Computed values

Crystal; Space group; Theory; Remark; Volume [Å³ per atom]; experiment
germanium oxide (GeO2); Pnma; CHGNet 0.3.0 (machine-learned potential); doubtful: it relaxed to a cell whose proportions differ from the given one's by over 8%; 13; GeO2 (P42/mnm): volume = 9.21 Å³/atom (diffraction)